Calculated properties

We ran DFT-r2SCAN on AgMgCl₃ (P2₁/m) and found that its structural energy difference relative to the R3̄ form is 12.49 meV atom⁻¹.
When Ag3AlGa2S6 (P31c) is calculated with HSEsol, the median energy of optical excitations is 5.955 eV.
When Ti7Ni (I4/mmm) is calculated with DFT (LDA), the volume is 14.9 Å³/atom.
We ran r²SCAN+D3(BJ) on tetragonal TiCaO₃ (remark: doubtful) and found that its directional harmonic mean hole mass ⟨1/m_h*⟩⁻¹ is 1.925 m0.
We ran DFT (LDA) on SrCl₂ (Pnnm) (on the lattice of CaCl2) and found that its calculated minimum direct energy gap is 5.288 eV. Measurements on unstrained SrCl2 (Fm-3m) find a band gap of 7.5 eV.
We ran DFT-r2SCAN on BiSbO₄ (Cmc2₁) and found that its directional harmonic mean hole mass ⟨1/m_h*⟩⁻¹ is 1.756 m0, its shear modulus (VRH average) is 47.92 GPa, its modulus of elasticity (Hill average) is 126.8 GPa, its Poisson's ratio (Voigt–Reuss–Hill average) is 0.323 and its polycrystalline longitudinal sound velocity is 4.725 km/s.
We ran DFT-r2SCAN on Cs₄Te₃Se (Pm) and found that its volume is 44.6 Å³/atom.
We ran optPBE-vdW on Ga₃Al₂P₄Bi (R3m) and found that its calculated energy band gap is 0.00 eV.
When In₇NAs₆ (R3m) (-0.8% biaxial strain in the (0001) plane) is calculated with DFT-r2SCAN, the lattice parameter a is 4.185 angstrom, the c is 72.74 angstrom, the ρ_calc is 5.723 g/cm^3, the mean nearest-neighbour (NN) spacing is 2.529 angstrom, the d_min(N–first shell) is 2.168 angstrom and the maximum distance from N to its first-shell neighbors is 2.168 angstrom.
We ran DFT-HSE06 on WCo (Pm3̄m) (remark: not the ground state; doubtful: it includes the strain energy of another functional's geometry) and found that its ΔE_f is 0.16 eV/atom.
We ran vdW-DF3-opt1 on BiPd₅ (Cmme) and found that its ΔE_f is -0.17 eV/atom.
When MgPb₃Se₄ (R3̄m) (-1.5% uniaxial strain along [1-100]) is calculated with DFT-r2SCAN, the directional harmonic mean hole mass ⟨1/m_h*⟩⁻¹ is 0.176 m0, the elastic strain energy is 1.156 meV atom⁻¹ and the σ (uniaxial, tension positive) is -0.884 GPa.
We ran PET-OMat-S (machine-learned potential) on In₂B₂NAs₃ (Amm2) and found that its volume is 18.4 Å³/atom.
When SNAS (Sr₃Al₃Si₂NbO₁₄) is calculated with TASK, the calculated minimum direct energy gap is 5.137 eV.
We ran DFT-r2SCAN on MnV₁₁ (Immm) and found that its lattice parameter a is 4.174 angstrom, its lattice parameter b is 5.930 angstrom, its c is 12.56 angstrom, its ρ_calc is 6.574 g/cm^3 and its mean nearest-neighbour (NN) spacing is 2.530 angstrom.
We ran GFN1-xTB (tight binding) on WS₂ (P6̄m2) (at 1.5 GPa) (remark: doubtful: it relaxed to a cell whose proportions differ from the given one's by over 8%) and found that its volume is 17.9 Å³/atom. Experimentally, WS2 (R3m) at ambient pressure has a volume of 17.74 Å³/atom (diffraction).